Simulation summary

formula; symmetry; system; observed; functional; remark; result
trigonal Ti2SnS3Se3; P3m1; -; -; r²SCAN+rVV10; -; density of states within about 0.2 eV of the Fermi level 0.137 states/eV per atom
wurtzite-stannite Cu2HgGeS4; Pmn2_1; -; band gap 1.6 eV (high-temperature orthorhombic); HSE; -; computed smallest direct gap 1.295 eV
tetragonal LuMn2Sn2; I4/mmm; -; -; PET-OMat-S (machine-learned potential); not the ground state; bulk modulus 62 GPa
6R-TaSe2; R3m; P = 1.5 GPa; -; DFT-LDA; -; density of states within about 0.2 eV of the Fermi level 0.555 states/eV per atom
hexagonal KVSe2; P6_3/mmc; -; -; SG4; -; bulk modulus 61 GPa
orthorhombic FeCoNi14; Amm2; -; -; r²SCAN; -; "density of states within about 0.4 eV of the Fermi level 1.060 states/eV per atom; spin polarisation near the Fermi level -74.21 %; largest spin moment on one atom 3.107 μB"
hexagonal NbPtIn; P-62m; -; -; MACE-MPA-0 (machine-learned potential); -; "shear modulus (Hill average) 42.32 GPa; Young's modulus (Hill average) 116.1 GPa; elastic constant C11 269.8 GPa; elastic constant C12 157.2 GPa; elastic constant C13 142.8 GPa; elastic constant C33 131.3 GPa"
orthorhombic EuPt; Cmcm; -; -; GGA-PBEsol; -; computed band gap 0.00 eV
Xe; P63/mmc; at 6 GPa; Xe (solid) at ambient pressure: band gap 9.3 eV (direct); SG4; -; computed band gap 6.42 eV
triclinic C16H4Br4N4; P-1; -; -; rVV10; doubtful; hole mass (harmonic mean over directions) 0.972 m_e
lonsdaleite Ge; -; ε_biax = +1.5% in the (11-20) plane; -; r²SCAN; -; computed band gap 0.00 eV
LiCaH3; Pm-3m; -; -; PBEsol+D3(BJ); -; formation energy -0.63 eV/atom
monoclinic MgGa; C2/m; [001] axis strained by +1.6%, remaining dimensions unchanged; -; BEEF-vdW; -; computed band gap 0.00 eV
cubic LiNbCoAl; F-43m; uniaxial [110] strain of -1.6%; -; PET-OMat-S (machine-learned potential); -; volume 13.2 Å³/atom
monoclinic Cs2HgSnS4; C2; -; -; r²SCAN; -; mean electron effective mass 0.43 m_e
YCuAlGa; Cmc21; -; -; r²SCAN; -; "density of states within about 0.2 eV of the Fermi level 0.387 states/eV per atom; shear modulus (Hill average) 55.39 GPa; Young's modulus (Hill average) 138.4 GPa; Poisson's ratio (Hill average) 0.250; longitudinal speed of sound in a polycrystal 5.337 km/s; transverse speed of sound in a polycrystal 3.082 km/s"
MnC18N5H16O4; P-1; +1.5% uniaxial strain along [001]; -; mBEEF; -; largest spin moment on one atom 3.668 μB
orthorhombic CaCu2O3; Cmmm; -; -; BEEF-vdW; -; density of states within about 0.2 eV of the Fermi level 0.335 states/eV per atom
orthorhombic Cl; Cmce; -; -; GW (G0W0@HSE06); -; computed band gap 6.01 eV
tetragonal Cu2MoTe4; I-42m; -; -; M05-2X; -; computed band gap 2.77 eV
Y3PdIn5; P-62m; -0.75% uniaxial strain along [1-100]; -; r²SCAN; -; "density of states within about 0.2 eV of the Fermi level 0.286 states/eV per atom; energy relative to the unstrained cell 0.408 meV/atom; uniaxial stress, positive in tension -0.777 GPa"
SrPdF5; Immm; -; -; DFT-LDA; -; density of states within about 0.2 eV of the Fermi level 0.103 states/eV per atom
orthorhombic Al5GaP5As; Pmm2; under +4.5% shear between [001] and [010]; -; GGA-PBEsol; -; computed smallest direct gap 1.198 eV
tetragonal RhPt2Cu4Ni; I4/mmm; ε_biax = -1.5% in the (001) plane; -; PBEsol+SOC; -; density of states within about 0.2 eV of the Fermi level 1.298 states/eV per atom
monoclinic Y5ScNi2Zn4; C2/m; ε_biax = +1% in the (001) plane; -; HSE12s; -; computed band gap 0.00 eV
MgCu2ZnO4; C2; -; -; PBEsol+DMFT; -; "largest lasting moment of a d shell in the paramagnet 0.939 μB; largest instantaneous moment of a d shell 0.974 μB"
tetragonal CaRhCoP2; I-4m2; -; -; HSE; -; computed band gap 0.00 eV
tetragonal CsMgP; P4/nmm; -; -; HSE; -; formation energy -0.69 eV/atom
B5N4P; I-4m2; -; -; HSE; -; computed smallest direct gap 2.405 eV
chalcopyrite LiGaSe2; -; -; -; r²SCAN; -; formation energy -1.07 eV/atom
monoclinic NaAuSe2; C2/m; -; NaAuSe2 (P21/c): volume 23.74 Å³/atom (diffraction); r²SCAN; -; volume 26.0 Å³/atom
tetragonal Sr2CrTaO6; I4/m; -; -; evGW0@r²SCAN; not the ground state; computed band gap 3.61 eV